1. double hexagonal close-packed Mg, P63/mmc starting geometry: EAM (force field) mean atomic volume 22.7 Å³/atom
2. ZrSi$_{3}$O$_{8}$ (Cmmm): GGA-PBEsol mean atomic volume 9.1 Å³/atom
3. intermetallic Fe$_{2}$Mn (I4/mmm), uniaxially strained by -4.5% along [110]: PET-OMat-S (machine-learned potential) mean atomic volume 10.9 Å³/atom
4. cubic K$_{2}$TeCl$_{6}$: LDA mean atomic volume 26.2 Å³/atom; vs observed: volume 28.96 Å³/atom (diffraction)
5. vanadium cobalt boride (VCoB$_{2}$) (I-4m2): SevenNet-l3i5 (machine-learned potential) mean atomic volume 8.5 Å³/atom
6. Mg2CdZnO4 (Pm): SevenNet-l3i5 (machine-learned potential) mean atomic volume 13.4 Å³/atom
7. CuO2 (Fd-3m): SevenNet-0 (machine-learned potential) mean atomic volume 11.7 Å³/atom; vs observed: CuO2 (Fmmm): volume 18.93 Å³/atom (diffraction)
8. Y$_{2}$Se$_{2}$HI (Pmm2): PET-MAD-S 1.6 (machine-learned potential) mean atomic volume 24.9 Å³/atom